Computed values

According to GGA-PBEsol, MnFe (Pm-3m) (+1.5% uniaxial strain along [111]) has a volume of 10.7 Å³ per atom.
According to GGA-PBE, InHF2 (P4/mmm) has a volume of 16.8 Å³ per atom.
According to MACE-MPA-0 (machine-learned potential), Cd2AsCl (P3m1) (+2% uniaxial strain along [0001]) (remark: doubtful: it relaxed to a cell whose proportions differ from the given one's by over 8%) has a volume of 32.3 Å³ per atom.
According to DFT-LDA, La3GdO6 (P3m1) has a volume of 15.0 Å³ per atom.
At the SevenNet-l3i5 (machine-learned potential) level, 4H-carborundum shows a volume of 10.5 Å³ per atom. In the lab, SiC (R3m) shows a volume of 10.33 Å³/atom (diffraction).
At the SevenNet-0 (machine-learned potential) level, AgCu5Sn2 (Pm) (-0.5% biaxial strain in the (001) plane) shows a volume of 15.3 Å³ per atom.
At the r2SCAN+D3(BJ)-ATM level, La2YAl3O9 (P-3m1) (+1.6% strain applied along the [11-20] axis) shows a volume of 10.6 Å³ per atom.
At the GGA-PBE level, Cs4WTeO6 (P3) shows a volume of 29.4 Å³ per atom.
According to PET-MAD-S 1.6 (machine-learned potential), La3Tl (Pm-3m) has a volume of 32.7 Å³ per atom. Experimentally, it has a volume of 33.75 Å³/atom (diffraction).
According to GGA-PBE, Sc3GaGe (Pm-3m) has a volume of 25.2 Å³ per atom.
At the r²SCAN level, Pt6GeSi2 (P-6) (+2% strain applied along the [0001] axis) shows a volume of 14.9 Å³ per atom.
At the GGA-PBEsol level, Fe3CoPt3Ni5 (Pmm2) shows a volume of 11.9 Å³ per atom.
According to GGA-PBEsol, CaCoNiP2 (I-4m2) (+1.2% strain applied along the [001] axis) has a volume of 13.9 Å³ per atom.
At the GGA-PBEsol level, AlTaO4 (Cmc21) (at 10 GPa) shows a volume of 11.1 Å³ per atom. Experiment gives AlTaO4 (C2/m) at ambient pressure a volume of 11.73 Å³/atom (diffraction).
According to r2SCAN+D3(BJ), tellurium(II) bromide (P42/mnm) (pressurized to 1 GPa) has a volume of 38.6 Å³ per atom.
At the PBE+U level, Ba3Eu3C2Bi2 (P63/mmc) shows a volume of 32.5 Å³ per atom.